First-principles data

compound & symmetry & method & bulk modulus B [GPa] & experiment \\
\hline
YbSiN$_2$ & I$\bar{4}$2d & DFT (r2SCAN) & 153 & - \\
o-Ni$_4$B$_3$ & - & DFT (r2SCAN) & 277 & - \\
MgPt$_2$ & Fd$\bar{3}$m & DFT (r2SCAN) & 172 & - \\
CdS2 & Pnnm & DFT (r2SCAN) & 66 & - \\
AlGeTe & R$\bar{3}$m & r2SCAN+rVV10 & 32 & - \\
Cs$_{12}$Pd$_5$C$_{10}$ & R$\bar{3}$ & DFT (r2SCAN) & 32 & - \\
Ca$_2$SnGe$_3$O$_9$ & P$\bar{1}$ & DFT (r2SCAN) & 58 & - \\
Rb$_2$B$_3$C$_{22}$ & Cmmm & DFT (r2SCAN) & 88 & - \\
NaSr$_2$Zr$_4$Zn$_{12}$ & R3m & r2SCAN+rVV10 & 45 & - \\
LaBiO3 & P4/nmm & r2SCAN+U & 48 & - \\
ZnSi$_3$C$_2$N$_2$ & P$\bar{4}$m2 & DFT (r2SCAN) & 223 & - \\
Li$_2$Sc$_3$Zr$_5$N$_9$ & Pm & DFT (r2SCAN) & 186 & - \\
Cs2GaAlTi2O8 & P21 & DFT (r2SCAN) & 35 & - \\
Ba$_4$GeO$_3$ & Cmcm & DFT (r2SCAN) & 53 & - \\
Co$_3$Ge$_2$ & R$\bar{3}$m & DFT (r2SCAN) & 153 & - \\
BeInAl2AsTeSe3 & P1 & DFT (r2SCAN) & 44 & - \\
Rh$_2$PtBi$_2$Sb & P6$_3$/mmc & r2SCAN+rVV10 & 136 & - \\
Cs$_2$CaF$_4$ & I4/mmm & DFT (r2SCAN) & 38 & - \\
Na2Sn2(SO4)3 & I213 & DFT (PBEsol) & 32 & - \\
Mo4GaB4 & P-4m2 & DFT (r2SCAN) & 283 & - \\
Sc$_2$Fe$_3$Co & P4$_3$32 & DFT (r2SCAN) & 127 & - \\
Fe3AlGeSi2 & Pmma & DFT (r2SCAN) & 202 & - \\
ScTiSi & P4/nmm & DFT (r2SCAN) & 102 & - \\
KNb12C8Se8 & P-3m1 & DFT (r2SCAN) & 60 & - \\
ScMn$_6$Sn$_6$ & P6/mmm & DFT (r2SCAN) & 65 & - \\
Mg$_5$Ta$_4$O$_{15}$ & P1 & DFT (r2SCAN) & 169 & - \\
nickel monosilicide & Cmcm & DFT (r2SCAN) & 185 & NiSi (Pnma): bulk modulus 165 GPa (powder, 300 K, synchrotron X-ray diffraction in a diamond anvil cell) \\
Ga$_7$TcSi$_8$O$_{28}$ & P1 & DFT (r2SCAN) & 121 & - \\
PbHg$_6$Al$_8$Te$_{20}$ & I$\bar{4}$ & DFT (r2SCAN) & 29 & - \\
KBaSb & F-43m & r2SCAN+rVV10 & 21 & - \\
Hf$_4$Zr$_2$SiN$_8$ & I4/mmm & DFT (r2SCAN) & 255 & - \\
GdBi$_{16}$CrGe$_{14}$Te$_{48}$ & P31m & r2SCAN+rVV10 & 25 & - \\